Crystal & Symmetry & Case & Functional & Remark & Result & experiment \\
\hline
BAlP₂ & P3m1 & - & DFT-PBEsol & - & theoretical minimum direct energy gap 1.215 eV & - \\
HfSnSe₄ & I-4 & keeping the HfSnS₄ lattice & DFT (LDA) & doubtful: it relaxed to a cell whose proportions differ from the given one's by over 8% & theoretical band gap E_g 0.49 eV & - \\
Pt2Cu3 & P-3m1 & - & PET-OMAD-S (machine-learned potential) & - & lowest ω_opt(Γ) (< 0 if imaginary) 84.87 cm⁻¹ & - \\
GaAl₂N₃ & I4/mmm & - & HSE06@PBE & - & theoretical band gap E_g 3.89 eV & GaAl2N3 (alloy, P63mc): band gap = 4.87 eV (film, optical transmittance and reflectance) \\
TiNbC2 & P4/mmm & - & DFT-PBEsol & - & density of states within about 0.4 eV of the Fermi energy 0.314 states/eV per atom; modulus of rigidity (Hill average) 210.9 GPa; Hill-averaged Young's modulus 511.4 GPa; highest phonon frequency at q = 0 for the cell used in the calculation 619.1 cm⁻¹; ΔH_mix relative to TiC (Fm-3m) and NbC (Fm-3m) -31.23 meV per atom; Hill-averaged Poisson ratio 0.212 & - \\
B₂NAs & P-4m2 & +1% (100) biaxial strain & PBE+D3(BJ) & - & average volume per atom 9.6 Å³ per atom & - \\
IrCuGa₂ & P4/mmm & - & PET-OMAD-S (machine-learned potential) & - & lowest ω_opt(Γ) (< 0 if imaginary) 96.43 cm⁻¹ & - \\
Ti₃Ni₂ & P-3m1 & - & SevenNet-l3i5 (machine-learned potential) & - & modulus of rigidity (Hill average) 23.95 GPa; Hill-averaged Young's modulus 66.78 GPa; elastic tensor component C11 155.7 GPa; elastic tensor component C12 108.9 GPa; elastic tensor component C13 80.87 GPa; elastic tensor component C33 118.7 GPa & - \\